compound	symmetry	method	result	observed
ordered AlP0.5As0.5	P3m1, trigonal	PET-OMat-S+D3(BJ) (machine-learned potential)	elastic constant C44 34.95 GPa; νH 0.276; Vickers hardness predicted by an empirical model 6.367 GPa; longitudinal sound velocity vl (polycrystalline) 6.635 km/s; vt (polycrystal) 3.693 km/s; Debye temperature derived from elastic moduli 440.5 K	-
chalcopyrite AgGaSe2	-	MACE-MPA-0 (machine-learned potential)	elastic constant C44 20.55 GPa; νH 0.347; longitudinal sound velocity vl (polycrystalline) 3.532 km/s; vt (polycrystal) 1.710 km/s; Debye temperature derived from elastic moduli 193.5 K	C44 21.2 GPa (inelastic neutron scattering), Debye temperature 156 K (chalcopyrite)
In4 N1 P3	R3m, rhombohedral	GFN1-xTB (tight binding)	elastic constant C44 19.62 GPa	-
3C-Ag	-	r²SCAN	elastic constant C44 44.95 GPa; νH 0.370; longitudinal sound velocity vl (polycrystalline) 3.711 km/s; vt (polycrystal) 1.684 km/s; Debye temperature derived from elastic moduli 218.6 K	C44 46.12 GPa (fcc, single crystal, 300 K), Poisson's ratio 0.37 (polycrystal, 295 K), longitudinal speed of sound 3704 m/s (isotropic, derived from tabulated elastic moduli), transverse speed of sound 1.59 km/s (polycrystal, 293 K), Debye temperature 215 K (fcc, 298 K)